Computed values

Calculations on Sr2AgZn (space group Amm2) with r2SCAN yield a lattice constant a of 4.577 Å, a b-axis length of 4.621 Å, a lattice constant c of 11.97 Å, a crystal density of 4.571 g/cm^3 and a mean distance to the closest neighbouring atom of 3.031 Å. Calculations on double perovskite Sr2AlTaO6 (space group Fm-3m, #225) with HSE06 yield a lattice constant a of 7.785 Å, a crystal density of 6.747 g/cm^3, a mean distance to the closest neighbouring atom of 2.089 Å and a mean Sr–neighbor distance (12 nearest neighbors) of 2.752 Å. Measurements on it find a = 7.795 Å (polycrystal). Calculations on In5NP4 (space group R3m, #160) (under uniaxial strain of -3% in the [0001] direction) with r2SCAN yield a lattice constant a of 4.088 Å, a lattice constant c of 48.27 Å, a crystal density of 5.077 g/cm^3, a mean distance to the closest neighbouring atom of 2.427 Å, a minimum distance from In to its nearest neighbors of 2.152 Å and a maximum distance from In to its first-shell neighbors of 2.518 Å. With r2SCAN, we obtain for TaNb2Mo3 (space group P4/mmm, #123) a lattice constant a of 3.215 Å, a lattice constant c of 9.668 Å, a crystal density of 10.88 g/cm^3, a mean distance to the closest neighbouring atom of 2.785 Å and a mean Mo–neighbor distance (8 nearest neighbors) of 2.787 Å. Calculations on Li2AgBiBr6 (space group R3) (+1% biaxial strain in the (0001) plane) with r2SCAN yield a lattice constant a of 7.106 Å, a lattice constant c of 19.12 Å, a crystal density of 4.829 g/cm^3, a mean distance to the closest neighbouring atom of 2.743 Å, a minimum distance from Li to its nearest neighbors of 2.673 Å and a maximum distance from Li to its first-shell neighbors of 2.958 Å. With r2SCAN, we obtain for NaAg2InCl6 (space group R3, #146) ((0001) plane strained biaxially by -4.5%) a lattice constant a of 6.503 Å, a lattice constant c of 19.28 Å, a crystal density of 3.996 g/cm^3, a mean distance to the closest neighbouring atom of 2.572 Å, a minimum distance from Cl to its nearest neighbors of 2.520 Å and a maximum distance from Cl to its first-shell neighbors of 2.847 Å. With r2SCAN, we obtain for Cs2SnBrCl3I2 (space group Fmm2, #42) ((100) plane strained biaxially by +2%) a lattice constant a of 10.27 Å, a b-axis length of 11.52 Å, a lattice constant c of 11.65 Å, a crystal density of 3.975 g/cm^3, a mean distance to the closest neighbouring atom of 2.886 Å and a minimum distance from Cs to its nearest neighbors of 3.869 Å. Calculations on AlBP2 (space group P3m1, #156) (at 5 GPa) with r2SCAN yield a lattice constant a of 3.452 Å, a lattice constant c of 5.928 Å, a crystal density of 2.707 g/cm^3, a mean distance to the closest neighbouring atom of 2.062 Å, a minimum distance from Al to its nearest neighbors of 2.236 Å and a maximum distance from Al to its first-shell neighbors of 2.340 Å.